Al<sub>4</sub>C<sub>2</sub>Ge (R3m, rhombohedral) by DFT-LDA => volume 14.1 Å3/atom
AuAg<sub>3</sub>In intermetallic (R3m, rhombohedral) by PET-OMAD-S (machine-learned potential) => elastic stiffness constant C<sub>44</sub> 39.00 GPa, isotropic Poisson ratio (VRH) 0.371, polycrystalline P-wave velocity 3.535 km/s, transverse sound velocity v<sub>t</sub> of the polycrystalline aggregate 1.599 km/s, Θ<sub>D</sub> (elastic) 205.4 K
GaInSeTe, two-dimensional crystal, in-plane strain: -1.2%, biaxial by GGA-PBEsol (remark: doubtful) => conduction band minimum below the vacuum level 4.40 eV
SeTeZn<sub>2</sub> (Pm, monoclinic), (001) in-plane biaxial strain of -0.75% by HSE06@PBE => theoretical minimum direct band gap 1.885 eV; vs experiment: unstrained ZnSe0.5Te0.5 (alloy, F-43m): band gap 2.12 eV
Mg<sub>2</sub>CeLa intermetallic (Fm-3m, cubic) by GGA-PBEsol => average Fermi velocity 1.133 10⁵ m/s, highest spin magnetic moment among all atomic sites 0.789 Bohr magnetons
Ni3Sn4 (C2/m), at 1.5 GPa by DFT-LDA => D(E) averaged from about 0.2 eV below to about 0.2 eV above E<sub>F</sub> 0.390 states/eV per atom
Cs2GeCl3I3 (R3m), +1.5% uniaxial strain along [0001] by r²SCAN => theoretical minimum direct band gap 0.476 eV
BiPbSbTe<sub>4</sub> (I-4m2, tetragonal) by GFN1-xTB (tight binding) => volume 31.2 Å3/atom
anti-ThCr2Si2-type BiGd<sub>2</sub>O<sub>2</sub> by LAK => D(E) averaged from about 0.2 eV below to about 0.2 eV above E<sub>F</sub> 0.126 states/eV per atom, degree of spin polarisation around E<sub>F</sub> -2.27 %, highest spin magnetic moment among all atomic sites 6.712 Bohr magnetons
Mg5AgAuZn5 (Pm), -0.5% biaxial strain in the (010) plane by GGA-PBEsol => E(ε) − E(0) 0.169 meV per atom, mean biaxial stress (tension positive) -0.303 GPa
potassium lithium gold oxide KLi<sub>2</sub>AuO<sub>2</sub> (I4mm, tetragonal) by MACE-MPA-0 (machine-learned potential) => volume 14.8 Å3/atom
cadmium zinc fluoride Cd<sub>2</sub>ZnF<sub>6</sub> (Immm, orthorhombic) by rev-vdW-DF2 (remark: doubtful) => harmonic mean of the directional hole effective masses 3.309 m₀
lithium tin vanadium oxide Li<sub>2</sub>SnV<sub>3</sub>O<sub>8</sub> (Cc, monoclinic) by r²SCAN => highest spin magnetic moment among all atomic sites 1.720 Bohr magnetons
GePd<sub>2</sub>Si (Pmc2<sub>1</sub>, orthorhombic), [001], [100] shear strain component = +5.4% by rSCAN => D(E) averaged from about 0.2 eV below to about 0.2 eV above E<sub>F</sub> 0.273 states/eV per atom
lead zinc sulfide PbZnS<sub>2</sub> (R-3m, rhombohedral), at a pressure of 2 GPa by HSE => theoretical minimum direct band gap 1.509 eV
WMoS2Se2 (P3m1), +4.5% biaxial strain in the (0001) plane, other dimensions held by PBE0@PBE => theoretical electronic band gap 1.47 eV; vs experiment: WMoS2Se2 (alloy, P63/mmc): optical gap 1.74 eV (nanostructure, UV-Vis absorbance)
strontium tin zirconium oxide Sr<sub>2</sub>SnZrO<sub>6</sub> (P4/mmm, tetragonal), at a pressure of 6 GPa by GGA-PBEsol => a-axis length 5.704 angstrom, unit-cell edge length c 4.060 angstrom, density ρ 6.049 g/cc, ⟨d<sub>NN</sub>⟩ 2.181 angstrom, distance from oxygen to the closest atom in its first coordination shell 2.004 angstrom, distance from O to its farthest first-shell neighbor 2.030 angstrom
bismuth selenide BiSe<sub>2</sub> (C2/m, monoclinic), lattice fixed to that of BiS<sub>2</sub> by TPSS => theoretical minimum direct band gap 0.741 eV
BiSb<sub>3</sub>Se<sub>6</sub> (R3m, rhombohedral), [1-100], [0001] shear strain component = +1.5% by r²SCAN+D3(BJ) => E(ε) − E(0) 0.394 meV per atom, stress in shear 0.313 GPa
magnesium zinc oxide Mg<sub>5</sub>Zn<sub>2</sub>O<sub>7</sub> (C2/m, monoclinic), [010] axis strained uniaxially by +3% by rigid-ion Morse (force field) => E(ε) − E(0) 5.498 meV per atom, σ (uniaxial, tension positive) 5.913 GPa
cubic O<sub>3</sub>SrTi (Pm-3m, cubic) by PBEsol+U => bulk modulus 183 GPa; vs experiment: bulk modulus 176 GPa
WTe2, sheet, +3% biaxial strain in its plane by HSE06@PBE => theoretical minimum direct band gap 1.267 eV
GeN<sub>8</sub>Si<sub>4</sub>Sn (Pm, monoclinic) by GGA-PBE => lowest ω<sub>opt</sub>(Γ) (< 0 if imaginary) 97.12 cm⁻¹, mean clamped-ion dielectric constant 4.769, directionally averaged long-wavelength refractive index 2.184
hexagonal diamond (C), (10-10) in-plane biaxial strain of -1.5% by GW (G0W0@LDA) => theoretical minimum direct band gap 6.476 eV; vs experiment: unstrained C (diamond, Fd-3m): smallest direct gap 7.3 eV (298 K)